Calculated properties

Calculations on trigonal HgGaSTe in #164 with LDA (remark: without LO-TO splitting) yield a maximum zone-center phonon frequency (no LO-TO splitting) of 356 cm⁻¹.
With PET-OMat-S (machine-learned potential), we obtain for trigonal NiAu3In2 in #164 an atomic volume of 18.1 A^3/atom.
Calculations on tetragonal TiCo3Ga4 in #123 (in the MnCo3Ga4 lattice) with PBEsol (remark: without LO-TO splitting) yield a maximum zone-center phonon frequency (no LO-TO splitting) of 295 cm⁻¹.
With PBEsol, we obtain for LaYTl2S4 in P2/m (+0.8% biaxial strain in the (001) plane) a lowest optical phonon frequency at Γ (imaginary shown as negative) of 34.20 cm⁻¹, a mean electronic dielectric constant ε∞ of 7.404 and an orientationally averaged refractive index in the long-wavelength limit of 2.721.
Calculations on tetragonal Cs2MoOBr5 in #107 with PBEsol+U (remark: doubtful) yield an orientationally averaged effective hole mass (harmonic average) of 1.302 mₑ.
With HSE06, we obtain for monoclinic ordered CuGa0.5Al0.5TeSe in #5 an effective mass of electrons of 0.14 mₑ.
Calculations on cubic Hf3In in #223 with PET-OMAD-S (machine-learned potential) yield an atomic volume of 21.1 A^3/atom.
With PBEsol, we obtain for rhombohedral Pd3Se2 in #155 (P = 10 GPa) a density of states N(E) averaged over approximately EF ± 0.2 eV of 0.322 states/eV per atom.
With r2SCAN, we obtain for rhombohedral ordered CdS0.4Se0.4Te0.2 in #160 (remark: without LO-TO splitting) a maximum zone-center phonon frequency (no LO-TO splitting) of 250 cm⁻¹.
Calculations on orthorhombic LaNi3Cu2 in #65 with HSE06 yield an atomic volume of 14.6 A^3/atom.
Calculations on Ag3AsS4 in I-42m with r²SCAN+D4+SOC yield an atomic volume of 22.4 A^3/atom. Measurements on Ag3AsS4 (Pmn21) find a volume of 22.33 Å³/atom (diffraction).
With PBEsol, we obtain for In2AlGaN3P in Cm a density of states N(E) averaged over approximately EF ± 0.2 eV of 0.099 states/eV per atom.
Calculations on monoclinic Mg5ZnSe6 in #8 with HSE06 yield an atomic volume of 25.8 A^3/atom.
Calculations on In4Se3S in R3m (at 2 GPa) with r²SCAN+D4 yield an atomic volume of 27.2 A^3/atom.
Calculations on trigonal FrKAg2Te2 in #164 with r2SCAN yield a lowest optical phonon frequency at Γ (imaginary shown as negative) of 36.18 cm⁻¹.
With optPBE-vdW, we obtain for MgB2SeS3 in Cm (+2.25% biaxial strain in the (100) plane) an atomic volume of 19.1 A^3/atom.